First-principles data

r2SCAN predicts that Co2Ni2GeTi (P4mm) (remark: doubtful: it relaxed to a cell whose proportions differ from the given one's by over 8%; without LO-TO splitting) has a highest Γ-point phonon frequency of 306 cm-1.

HSE06 predicts that Al2Ga2PAs3 (Pmm2) has a volume of 22.3 Å³/atom.

PBEsol0 gives trigonal HfSSe (P3m1) (at 4 GPa) a computed minimum direct band gap of 2.446 eV.

PBEsol predicts that tetragonal zirconium(IV) silicate (I$\bar{4}$m2) has a volume of 11.4 Å³/atom. Experimentally, ZrSiO4 (I41/amd) has a volume of 10.94 Å³/atom (diffraction).